Computed values

rubidium scandium aluminum oxide Rb6ScAlO6 (space group Cm, #8), on the lattice of Rb6GaAlO6; PBE; mean NN distance: 2.269 Å; mean Sc-site bond distance (CN = 4): 2.002 Å
Mo3Co intermetallic (space group Pm-3n, #223); vdW-DF-C09; N(E) within ~0.2 eV of E_F: 1.252 states/eV per atom; DOS spin polarization near E_F: -19.93 %; largest atomic spin magnetic moment: 0.754 Bohr magnetons
silicon (Si) (space group C2/m, #12), +3.6% uniaxial strain along [100], other dimensions held; PBE; reciprocal of the direction-averaged inverse hole effective mass: 0.247 m_e; E(ε) − E(0): 11.55 meV per atom; applied uniaxial stress (σ > 0 for tension): 4.770 GPa; vs experimental value: unstrained Si (Fd-3m): hole mass 0.56 m_e (averaged value)
PdNiTl (space group Pnma); PBE; calculated lowest unoccupied minus highest occupied band energy on the Brillouin-zone sampling grid (can exceed the band gap, 0 if smaller than 0.1 eV): 0.00 eV
indium selenide In6Se (space group R-3m, #166); r²SCAN+rVV10 (remark: doubtful: the gap is so narrow that the bands may be crossed or inverted); calculated VBM–CBM gap: 0.09 eV
titanium niobium carbide TiNbC2 (space group P4/mmm, #123); PBE; bulk modulus K: 278 GPa
PdAg2ZnAl4 intermetallic (space group Amm2, #38), +0.8% biaxial strain in the (010) plane; WC (remark: doubtful); E(ε) − E(0): 0.962 meV per atom
AgCl (space group P63mc); PBE+D3(BJ) (remark: doubtful); ⟨ε_∞⟩: 4.010; long-wavelength refractive index n_∞ averaged over polarisation directions: 2.003; vs experimental value: AgCl (Fm-3m): electronic permittivity 3.97, refractive index 2.002 (single crystal, long-wavelength electronic limit n_inf, extrapolated)
BaTiO2S (space group P4/mmm); PBEsol; single-crystal elastic constant C13: 40.48 GPa; single-crystal elastic constant C33: 211.8 GPa; single-crystal elastic constant C44: 55.22 GPa; Poisson's ratio ν_H in the Hill approximation: 0.253; polycrystalline P-wave velocity: 6.553 km/s; shear sound speed (polycrystalline): 3.767 km/s
cadmium diarsenide (CdAs2) (space group I4122, #98), +3% biaxial strain in the (001) plane; CHGNet 0.3.0 (machine-learned potential); minimum optical phonon frequency ω_min at the Γ point (imaginary modes negative): 34.98 1/cm
barium strontium lead oxide BaSrPb2O6 (space group P4/mmm, #123); SevenNet-l3i5 (machine-learned potential); bulk modulus K: 107 GPa
lonsdaleite (carbon) (space group P63/mmc, #194); PBEsol; Debye temperature from elastic constants: 2244 K; vs experimental value: C (diamond, Fd-3m): Debye temperature 2230 K (low-temperature value)
gallium indium phosphide GaIn6P7 (space group R3m, #160), -1.6% biaxial strain in the (0001) plane; r²SCAN; reciprocal of the direction-averaged inverse hole effective mass: 0.199 m_e
Na6SbBi (space group P-6m2, #187); PBE; volume: 30.7 Å³/atom
WMoO6 (space group P4mm), +1.6% uniaxial strain along [100], other dimensions held; HSEsol; calculated VBM–CBM gap: 1.11 eV
Ge6TeSe5 (space group Cm, #8); PBEsol; volume: 22.5 Å³/atom
sodium palladium carbide Na2PdC2 (space group P-3m1, #164), -1% biaxial strain in the (0001) plane; PBEsol; E(ε) − E(0): 0.846 meV per atom; average in-plane stress (tensile positive): -0.702 GPa
tantalum tungsten silicide TaW3Si8 (space group Immm, #71); r²SCAN; volume: 13.7 Å³/atom
magnesium bismuthide (Mg3Bi2) (space group Pn-3m, #224); PET-OMAD-S (machine-learned potential) (remark: without LO-TO splitting); highest optical phonon frequency at Γ: 271 1/cm
ordered Hf0.5Zr0.5N (space group P4/mmm, #123); PBE; bulk modulus K: 258 GPa
rock-salt ZrN (space group Fm-3m); AM05; single-crystal elastic constant C44: 121.1 GPa; Poisson's ratio ν_H in the Hill approximation: 0.252; polycrystalline P-wave velocity: 8.052 km/s; shear sound speed (polycrystalline): 4.639 km/s; Debye temperature from elastic constants: 673.8 K; vs experimental value: C44 138 GPa (295 K, neutron scattering), Poisson's ratio 0.22 (sound velocity), Debye temperature 515 K (calorimetric)
SnSiO4 (space group Cmmm), +1.5% biaxial strain in the (010) plane; PBEsol; static k value: 13.6
lutetium pyrosilicate (Lu2Si2O7) (space group C2/m, #12); mBJ (remark: doubtful); reciprocal of the direction-averaged inverse hole effective mass: 3.443 m_e
barium lead titanium oxide BaPbTi2O6 (space group P4/mmm, #123); r²SCAN; calculated VBM–CBM gap: 2.24 eV
ordered PtS0.5Se1.5 (space group Cm, #8), -0.8% biaxial strain in the (100) plane; PBE+D3(BJ); E(ε) − E(0): 1.631 meV per atom; average in-plane stress (tensile positive): -1.615 GPa
ordered Sn0.125Si0.875C (space group P3m1, #156); PBE; a: 3.155 Å; lattice constant c: 20.76 Å; volumetric mass density: 3.819 g/cm^3; mean NN distance: 1.906 Å; shortest bond length from C to its first coordination sphere: 1.856 Å; maximum first-shell C–neighbour separation r_max: 2.054 Å
ordered In0.5Sc0.5N (space group P3m1, #156); PET-OMat-S (machine-learned potential); minimum optical phonon frequency ω_min at the Γ point (imaginary modes negative): 121.1 1/cm
aluminum indium gallium oxide AlInGa2O6 (space group R3, #146), on the lattice of ScInGa2O6; PBEsol (remark: doubtful); reciprocal of the direction-averaged inverse hole effective mass: 1.481 m_e
CuVCl2F (space group P2/m, #10); PBEsol (remark: not the ground state); net magnetization: 0.60 μ_B/atom
titanium zirconium nitride Ti2ZrN3 (space group I4/mmm, #139); PBE; N(E) within ~0.2 eV of E_F: 0.374 states/eV per atom
tantalum phosphide (TaP) (space group P-6m2, #187), -0.75% biaxial strain in the (11-20) plane; PBEsol; volume: 15.4 Å³/atom
cadmium zinc sulfide Cd2ZnS3 (space group I-4m2, #119), +3% uniaxial strain along [100], other dimensions held; r²SCAN; calculated VBM–CBM gap: 1.62 eV